At the r²SCAN level, the (20-1) surface of Ni7PtSi8 (space group P-1) (no spin) shows a surface energy γ of 1.9 J/m^2.

According to r²SCAN, Fe7Ir (space group Im-3m) has a ΔHf of -0.1 eV per atom.

At the ensemble Monte Carlo (on r²SCAN's valleys corrected by HSE06) level, MgIn2Te4 (space group I-4) shows an electron vd (100 kV/cm) of 0.46 10⁷ cm/s.

At the r²SCAN level, the (010) surface of CrZn5 (space group Cmmm) shows an electron work function of 4.3 eV.

According to isotropic Eliashberg theory in r²SCAN, Nb3Te2 (space group I4/mmm, No. 139) has a r2SCAN-based critical temperature within the isotropic Migdal–Eliashberg formalism of 1.3 K.

According to r²SCAN, harmonic, Ag2MgGeO4 (space group I-4, No. 82) has a lowest Γ-point optical phonon frequency (r2SCAN, negative if imaginary) of 45 cm⁻¹, a largest vibrational wavenumber at the Brillouin-zone centre (r2SCAN, LO shift omitted) of 771 cm⁻¹, a r2SCAN frequency of the softest cell-doubling mode (imaginary shown as negative) of 20 cm⁻¹, a largest imaginary phonon frequency (r2SCAN, given as negative, 0 if none) of 0 cm⁻¹, a maximum phonon wavenumber at the r2SCAN level of 786 cm⁻¹ and a r2SCAN phonon frequency averaged over all modes of 318 cm⁻¹.

At the r²SCANh level, InAl2As3 (space group Cc, No. 9) shows a ΔHf of -0.6 eV per atom.

At the r²SCAN level, calcium ferrite-type CaAl2O4 (space group Pnma, No. 62) shows a shear modulus of 137 GPa and a Young's modulus of elasticity of 337 GPa.

At the r²SCAN+rVV10 level, Cd3ZnSe4 (space group P-43m) shows a calculated band-gap energy of 1.2 eV.

According to G₀W₀@r²SCAN (with r²SCAN's spin-orbit coupling added), Ba3Lu2O6 (space group I4/mmm, No. 139) has a calculated smallest direct gap from G0W0 with spin-orbit coupling of 4.11 eV and a calculated difference between the direct and fundamental band gaps (G0W0+SOC) of 0.00 eV.

At the r²SCAN level, the (21-30) surface plane of CsMnH3 (space group P63/mmc, No. 194) shows a surface energy γ of 0.3 J/m^2.

According to B3LYP, cubic BaZrO3 has a calculated min. direct gap of 5.30 eV, a calculated fundamental gap including spin–orbit effects of 4.99 eV, a density ρ of 6.06 g/cc and a formation energy with respect to competing phases of -46 meV per atom. As measured, it has a smallest direct gap of 5.3 eV (cubic perovskite, Γ-Γ), a band gap of 5.1 eV (powder, UV-vis diffuse reflectance) and a density of 6.26 g/cm³ (pycnometry).

At the r²SCAN, from the Fermi surface level, TiAs (space group P63/mmc, No. 194) shows an average plasma frequency of 2.57 eV.

At the r²SCAN level, Ho2Pt (space group Pnma) shows a r2SCAN superconducting coherence length in the clean limit of 465 nm, a r2SCAN London penetration depth λL in the clean limit of 90 nm, a λ⟨ω²⟩ (r2SCAN) of 49 meV², an ω_log (r2SCAN) of 8.2 meV and a clean-limit depairing current density of 2.65 MA/cm².

At the r²SCAN+rVV10 level, the (103) surface plane of AgInSnS4 (space group Imma, No. 74) (remark: may be polar) shows a surface energy γ of 0.8 J/m^2.

According to linear response in r²SCAN, Zr5Al (space group Cmmm) has a r2SCAN electron-phonon coupling strength of 1.01.

At the G₀W₀@r²SCAN level, Hg3SbBr2Cl (space group Pm, No. 6) (start: r²SCAN) shows a minimum direct G0W0 band gap (r2SCAN starting point) of 1.29 eV and a direct QP gap minus fundamental QP gap (G_0W_0 from r2SCAN) of 0.00 eV.

According to r²SCAN+rVV10, ordered Mg0.5Hg0.5Se (space group P-4m2, No. 115) has a compression modulus of 52 GPa.

According to HSE06+D3, ZnInPS (space group R3m) has a magnetic moment per atom of 0.0 μB per atom.

At the r²SCAN level, Pt5Ge (space group C2/m, No. 12) shows a shear modulus of 53 GPa and a Young's modulus of elasticity of 147 GPa.

According to HSE06+D3, Pb2Sb2S5 (space group Pnma, No. 62) has a calculated min. direct gap of 1.54 eV, a density ρ of 6.38 g/cc and a formation energy with respect to competing phases of 4 meV per atom. In the lab, Pb2Sb2S5 (orthorhombic) shows a density of 5.95 g/cm³ (single crystal, calculated from lattice parameters, X-ray).

At the AMSET without the carriers' screening of phonons (r²SCAN's bands fitted to HSE06's, with spin-orbit coupling) level, ordered Ga0.5Al0.5Sb (space group R3m, No. 160) shows a POP share of the total hole scattering rate at 600 K (pure crystal) of 78 %, a thermoelectric power factor (PF) anisotropy ratio, best/worst axis, with hole doping optimized for the best axis (AMSET, T = 600 K) of 1.0, a peak thermoelectric power factor (PF) for holes along the most favorable axis calculated with AMSET at 600 K of 43.3 μW/(cm K²), a hole conductivity σp from AMSET (10¹⁹ holes/cm³, 600 K) of 254 S/cm and an AMSET-calculated mobility at 600 K for a hole concentration of 10¹⁹ cm⁻³ of 158 cm²/Vs.

At the r²SCAN level, the (10-11) surface of K3I2Br (space group P-3m1) shows a surface energy γ of 0.2 J/m^2.

At the r²SCAN+U level, Sr2MnMoO6 (space group P21/c, No. 14) shows a density ρ of 5.46 g/cc and a formation energy with respect to competing phases of -14 meV per atom. In experiments on Sr2MnMoO6 ((NH4)3FeF6 type, Fm-3m), the density is 5.516 g/cm³ (X-ray density).